crystal	symmetry	system	method	calculated lowest direct band-gap energy E_dir [eV]	observed
Cs2F6Pd	Fm-3m	[111] axis strained by +2%, remaining dimensions unchanged	HSE06@PBE	4.594	-
BaCaHfO6Ti	I-4	pressurized to 2.5 GPa	DFT (LDA)	2.795	-
KLaO4Zr	P4/nmm	keeping the KLaTiO4 lattice	DFT-HSE06	4.979	-
CdPbTe2	P3m1	-	B3LYP	2.310	-
MoS3TeW	P3m1	(0001) plane strained biaxially by +1.6%	HSE06@PBE	1.757	-
Au2O3Te	Pma2	-	HSE06@PBE	1.585	-
β-InSe	P63/mmc	+1.5% biaxial strain in the (0001) plane, other dimensions held	HSE06@PBE	0.749	unstrained InSe (P63/mmc): band gap = 1.27 eV (300 K, optical absorption)
AlB2GaN4	Amm2	-	GW (G0W0@PBE)	4.527	-
CrSe4W	P-6m2	-	DFT (LDA)	0.435	-
As2Te3	C2/m	-	r2SCAN+rVV10	0.641	band gap = 1.0 eV (monoclinic, 0 K)
ordered Sn0.25Si0.75O2	Pmmm	(001) plane strained biaxially by -1%	DFT-PBEsol	3.299	-
Cd6Se5Te	Cm	+1.5% biaxial strain in the (010) plane	PBE0@PBE	1.622	-
rutile O2Sn	P42/mnm	+1.2% [100]/[001] shear strain	GLLB-SC	3.021	unstrained O2Sn (rutile, P42/mnm): band gap = 3.7 eV (0 K)
GaSSeTl	-	ultrathin sheet	HSE06@PBE	1.350	-
BaHfO6SrTi	Pmmm	-	DFT-HSE06	3.857	-
Al3BN4	P-43m	-	GW (G0W0@PBE)	4.636	-
Br6Mg2Sn	-	ultrathin sheet, in-plane strain: +3%, biaxial	DFT-PBE	3.125	-
w-AlN	-	-	SCAN	4.942	band gap = 5.9 eV (hexagonal, 293 K)
ordered Ge1.5Si1.5N4	P-6	-2.25% biaxial strain parallel to (0001), zero out-of-plane strain	HSE06@PBE	5.014	-
F3In	Pnma	-	HSE06@PBE	5.410	F3In (R-3c): band gap = 8.2 eV
In3GaS4	-	sheet	DFT-PBEsol	2.041	-
rhombohedral IKO3	R3m	-	DFT-PBEsol	2.511	IKO3 (P1): optical gap = 4.02 eV (single crystal, 298 K, optical absorption edge)
Al2O5Zr	Cmcm	-	PBE0@PBE	7.680	-
CdHgSe2Te2Zn2	Cmm2	-	HSE06@PBE	0.911	-